compound & space group & system & method & result & observed \\
\hline
LiCrS & F-43m & - & HSE06 & largest atomic moment 3.86 μB; magnetisation 0.00 T & - \\
C$_2$Cr$_2$Ta & #63 & - & r2SCAN & volume 10.9 Å³ per atom & - \\
Nb3N & R-3c & - & r2SCAN & density 8.16 g/cm³; energy above competing phases 73 meV/atom; cohesive energy 6.74 eV/atom; states at Fermi level 0.68 per eV per atom & - \\
BNbTc & #63 & - & r2SCAN & net moment 0.00 μB per atom & - \\
niobium diselenide & #164 & - & r²SCAN+D4 & volume 22.6 Å³ per atom & NbSe2 (P-6m2): volume = 21.56 Å³/atom (diffraction) \\
cesium manganese bromide & #194 & - & r²SCAN+rVV10 & energy of formation -1.62 eV per atom & - \\
FrTlSn$_2$Po$_6$ & No. 1 & - & r2SCAN & volume 44.4 Å³ per atom & - \\
MnNbP & #62 & non-spin-polarized & PBE & volume 13.1 Å³ per atom & - \\